Calculated properties

Hf3ZrN3 in R3m was studied in HSE06, where its V/N equals 13.4 Å³ per atom.
tetragonal Ru8Ga in I4/mmm, no. 139 was studied in PBEsol, where its V/N equals 13.5 Å³ per atom.
orthorhombic CaRhAg in Imma, no. 74 was studied in PBEsol, where its V/N equals 18.9 Å³ per atom.
Within r²SCAN+rVV10, monoclinic Ta4Ni5Ir3 in C2/m, no. 12 is found to have a V/N of 13.7 Å³ per atom.
Within r²SCAN+D3(BJ)-ATM, orthorhombic InB3Sb2As2 in Amm2, no. 38 is found to have a V/N of 19.3 Å³ per atom.
cubic Ti2MoRu in Fm-3m, no. 225 was studied in r²SCAN, where its V/N equals 15.0 Å³ per atom.
trigonal In5AlP4As2 in P3m1, no. 156 was studied in GFN1-xTB (tight binding), where its V/N equals 25.8 Å³ per atom.
Within r²SCAN, tetragonal La2ZnO4 in I4/mmm, no. 139 is found to have a V/N of 14.6 Å³ per atom.
MgIrGa in I4mm (+1% biaxial strain in the (001) plane) was studied in PET-OMat-S (machine-learned potential), where its V/N equals 15.7 Å³ per atom.
Within LAK, tetragonal LaMn2Si2 in I4/mmm, no. 139 (remark: doubtful) is found to have a V/N of 19.6 Å³ per atom. Experimentally, it has a volume of 17.96 Å³/atom (diffraction).
orthorhombic MgHgTe2 in Pmn2_1, no. 31 (at a pressure of 3 GPa) was studied in r²SCAN, where its V/N equals 32.4 Å³ per atom.
orthorhombic In3SbSe2 in Immm, no. 71 (at a pressure of 0.5 GPa) was studied in r²SCAN+SOC, where its V/N equals 25.9 Å³ per atom.
cubic La3CoSn in Pm-3m, no. 221 (biaxially strained by +1.6% in the (111) plane) was studied in LDA, where its V/N equals 28.7 Å³ per atom.
rhombohedral Lu2AsBi in R-3m, no. 166 (biaxially strained by +1.2% in the (0001) plane) was studied in HISS, where its V/N equals 26.7 Å³ per atom.
Within optB88-vdW, scheelite-type BaWO4 (biaxially strained by -3% in the (001) plane) is found to have a V/N of 16.3 Å³ per atom.
Within MACE-MPA-0 (machine-learned potential), trigonal Li3Lu2ScTe6 in P-31m, no. 162 is found to have a V/N of 27.1 Å³ per atom.
monoclinic InGaAl4N4P2 in Cm, no. 8 was studied in HSE06, where its V/N equals 14.4 Å³ per atom.
tetragonal CuInGa4S8 in P-42m, no. 111 was studied in PET-OMAD-S (machine-learned potential), where its V/N equals 20.8 Å³ per atom.
Ta2TiN3 in P-62c was studied in r²SCAN, where its V/N equals 11.0 Å³ per atom.
monoclinic Nb2O5 in C2/m, no. 12 was studied in r²SCAN+rVV10 (remark: doubtful: it relaxed to a cell whose proportions differ from the given one's by over 8%), where its V/N equals 16.4 Å³ per atom. Experiment gives Nb2O5 (C2/m) a volume of 14.64 Å³/atom (diffraction).
tetragonal Cd2SSe in P-4m2, no. 115 was studied in PET-MAD-S 1.6 (machine-learned potential), where its V/N equals 27.0 Å³ per atom.
orthorhombic MgHfIr2 in Immm, no. 71 was studied in r²SCAN, where its V/N equals 16.0 Å³ per atom.
Within r²SCAN, tetragonal CaLa2YRu in P4/mmm, no. 123 is found to have a V/N of 34.9 Å³ per atom.
Within r²SCAN, HfZrZn2 in P4mm is found to have a V/N of 18.3 Å³ per atom.